Calculated properties

YMgAlGeO6 (space group C2) by r²SCAN → volume 11.6 Å³ per atom
rhombohedral SrSc$_{6}$Hf$_{7}$N$_{14}$ (space group #148) by r²SCAN → volume 11.9 Å³ per atom
CsY4SnSe4 (space group R-3m) by r²SCAN → volume 28.7 Å³ per atom
orthorhombic Be$_{2}$SnGeAs$_{4}$ (space group #17) by r2SCAN+rVV10 → volume 20.8 Å³ per atom
monoclinic ScZrTa$_{2}$C$_{4}$ (space group #10) by r²SCAN → volume 11.8 Å³ per atom
tetragonal Li$_{3}$Ga$_{3}$SiTe$_{4}$S$_{4}$ (space group #81) by r²SCAN → volume 25.5 Å³ per atom
orthorhombic Mn$_{2}$FeN$_{3}$ (space group #63) by r²SCAN → volume 10.5 Å³ per atom
trigonal ZrTiTc (space group #156) by GGA-PBEsol → volume 16.9 Å³ per atom
cubic Sr$_{8}$Al$_{12}$AsO$_{24}$I (space group #215) by r²SCAN → volume 18.0 Å³ per atom
rhombohedral CuZn$_{2}$Al (space group #160), NM calculation by r²SCAN → volume 15.1 Å³ per atom
tetragonal Ba$_{4}$AgSc$_{2}$O$_{7}$Br$_{2}$ (space group #107) by r2SCAN+rVV10 → volume 18.4 Å³ per atom
hexagonal CsNdS$_{2}$ (space group #194) by r²SCAN → volume 31.4 Å³ per atom
tetragonal Zr$_{5}$RuN$_{3}$ (space group #123) by r²SCAN → volume 14.5 Å³ per atom
cubic CsY$_{3}$F$_{10}$ (space group #225) by r²SCAN → volume 14.2 Å³ per atom
tetragonal Pr$_{2}$MgO$_{4}$ (space group #139) by r²SCAN → volume 14.3 Å³ per atom
cubic nickel orthotitanate (Ni$_{2}$TiO$_{4}$) (space group #227) by r2SCAN+U → volume 10.4 Å³ per atom
hexagonal palladium (Pd) (space group #189) by GGA-PBEsol → volume 14.9 Å³ per atom [measured: Pd (Fm-3m): volume 14.71 Å³/atom (diffraction)]
monoclinic CsNaBa$_{2}$Hg$_{2}$Te$_{2}$Se$_{2}$F$_{2}$ (space group #12) by r²SCAN → volume 31.2 Å³ per atom
cubic Pd$_{4}$Al$_{3}$Ge (space group #229) by r²SCAN → volume 14.4 Å³ per atom
orthorhombic rubidium tin bromide (RbSnBr$_{3}$) (space group #62) by HSE06+D3 → volume 35.3 Å³ per atom
La3Ga2O2Br (space group I-4m2) by r2SCAN+rVV10 → volume 22.4 Å³ per atom
triclinic Ca$_{7}$Mn$_{8}$Si$_{17}$O$_{48}$ (space group #1) by r2SCAN+U → volume 11.6 Å³ per atom
cubic OsIr$_{3}$ (space group #221) by r2SCAN+rVV10 → volume 14.0 Å³ per atom
Li2MgBr4 (space group Fmmm) by r2SCAN+rVV10 → volume 22.9 Å³ per atom